DFT results

HSE06@PBE predicts that TeSe$_{5}$ in C2 (+1.5% biaxial strain in the (010) plane) has a theoretical lowest direct bandgap of 0.742 eV.
r2SCAN predicts that WTeO$_{6}$ in P4mm has a theoretical lowest direct bandgap of 1.978 eV.
LDA gives B$_{3}$P$_{2}$N in Cmc2$_{1}$ a theoretical lowest direct bandgap of 1.740 eV.
GW (G₀W₀@LDA) predicts that Hf$_{2}$S$_{3}$Se in P3m1 has a theoretical lowest direct bandgap of 2.119 eV.
PBE predicts that Rb$_{2}$SrPbBr$_{6}$ in P2$_{1}$/c (-2.4% uniaxial strain along [100]) has a theoretical lowest direct bandgap of 2.610 eV.
LDA gives Sc$_{2}$InAlO$_{6}$ in R3 (+1% biaxial strain in the (0001) plane) a theoretical lowest direct bandgap of 3.147 eV.
HSE06@PBE predicts that AlBNP in P3m1 (-3% biaxial strain in the (0001) plane) has a theoretical lowest direct bandgap of 2.144 eV.
HSE06@PBE predicts that Sn$_{3}$SiSe$_{8}$ in P$\bar{3}$m1 has a theoretical lowest direct bandgap of 1.328 eV.
HSE06 gives CdZnO$_{2}$ in P3m1 a theoretical lowest direct bandgap of 1.449 eV.
HSE06@PBE predicts that Mg$_{3}$F$_{2}$Br$_{4}$ in I4/mmm (+1.2% biaxial strain in the (001) plane) has a theoretical lowest direct bandgap of 4.474 eV.
MS2 gives In$_{8}$Te$_{3}$Se$_{3}$S$_{2}$ in P3m1 (+2.4% uniaxial strain along [1-100]) a theoretical lowest direct bandgap of 0.288 eV.
HSE06@PBE gives Ba2ZrPbO6 in P4/mmm a theoretical lowest direct bandgap of 1.842 eV.
PBE gives PTO (PbTiO$_{3}$) in Imma a theoretical lowest direct bandgap of 1.585 eV.
HSE06 predicts that Zn$_{3}$GeO$_{4}$ in Cm (at 8 GPa) has a theoretical lowest direct bandgap of 2.575 eV.
HSE06 predicts that ilmenite-type MnGeO3 in R-3 has a theoretical lowest direct bandgap of 3.631 eV and a highest spin magnetic moment among all atomic sites of 4.566 μB. Measurements on it find an ordered moment of 4.6 μB (for Mn, 4.2 K, time-of-flight neutron powder diffraction).
HSE06 predicts that Ba$_{2}$BiTaO$_{6}$ in Pmm2 has a theoretical lowest direct bandgap of 3.266 eV. In experiments on Ba2BiTaO6 (R-3), the band gap is 3.2 eV (film, 40 nm, optical absorption).
HSE06 predicts that cubic rubidium zinc fluoride has a theoretical lowest direct bandgap of 7.703 eV.
HSE06 predicts that ScGaN$_{2}$ in P4/mmm has a theoretical lowest direct bandgap of 1.486 eV.
RPBE+D3 predicts that Bi$_{2}$STe$_{2}$ in R3m (at 4.5 GPa) has a theoretical lowest direct bandgap of 0.517 eV. Experiment gives Bi2STe2 (R-3m) at ambient pressure a band gap of 0.22 eV (polycrystal, from the Seebeck coefficient against temperature).
GW (G₀W₀@PBEsol) gives rutile GeO2 in P42/mnm (+4.5% shear strain between [110] and [001]) a theoretical lowest direct bandgap of 3.078 eV. In the lab, unstrained GeO2 (rutile, P42/mnm) shows a band gap of 4.68 eV (10 K, optical absorption).
HSE06 gives aluminum nitride (AlN) in F$\bar{4}$3m a theoretical lowest direct bandgap of 5.719 eV. In experiments on AlN (F-43m), the smallest direct gap is 5.93 eV (film, spectroscopic ellipsometry).
HSE06@PBE gives indium(III) oxide (In$_{2}$O$_{3}$) in R$\bar{3}$ (+5.4% shear strain between [0001] and [11-20]) a theoretical lowest direct bandgap of 2.639 eV. When unstrained In2O3 (Ia-3) is measured, the band gap is 2.7 eV.
LDA predicts that magnesium oxide (MgO) (+3% uniaxial strain along [111], other dimensions held) has a theoretical lowest direct bandgap of 4.646 eV. In experiments on unstrained MgO (rock-salt, Fm-3m), the band gap is 7.8 eV (approximate).
GW (G₀W₀@PBE) predicts that HfO2 in P42/nmc (at 20 GPa) has a theoretical lowest direct bandgap of 6.226 eV. In the lab, HfO2 (phase not stated) at ambient pressure shows a smallest direct gap of 5.9 eV.
r2SCAN predicts that c-boron nitride has a theoretical lowest direct bandgap of 9.587 eV. In the lab, BN (hexagonal (layered), P63/mmc) shows a smallest direct gap of 6.42 eV (film, 300 K, photocurrent excitation spectroscopy).
LDA predicts that YSc$_{2}$AlN$_{4}$ in C2/m (-2% biaxial strain in the (100) plane) (remark: doubtful: the gap is so narrow that the bands may be crossed or inverted) has a theoretical lowest direct bandgap of 0.966 eV.
B3LYP predicts that gamma-lithium orthovanadate (+1.5% uniaxial strain along [001]) has a theoretical lowest direct bandgap of 5.793 eV. In the lab, unstrained Li3VO4 (Pmn21) shows an optical gap of 3.87 eV (single crystal, UV-visible transmission edge).
rVV10 predicts that titanium dioxide (TiO$_{2}$) in P4$_{2}$/nmc has a theoretical lowest direct bandgap of 2.514 eV. As measured, TiO2 (anatase, I41/amd) has a smallest direct gap of 3.5 eV.
HSE06 predicts that CdHgSe$_{2}$ in P3m1 has a theoretical lowest direct bandgap of 0.631 eV.
r2SCAN+rVV10 predicts that Ruddlesden-Popper Sr2TiO4 in I4/mmm has a theoretical lowest direct bandgap of 2.574 eV.
PBE0 gives K$_{5}$AuO$_{2}$I$_{2}$ in Pbam (at 2 GPa) a theoretical lowest direct bandgap of 4.532 eV.
PBE gives MgZn$_{5}$S$_{6}$ in Cm (at 8 GPa) a theoretical lowest direct bandgap of 2.619 eV.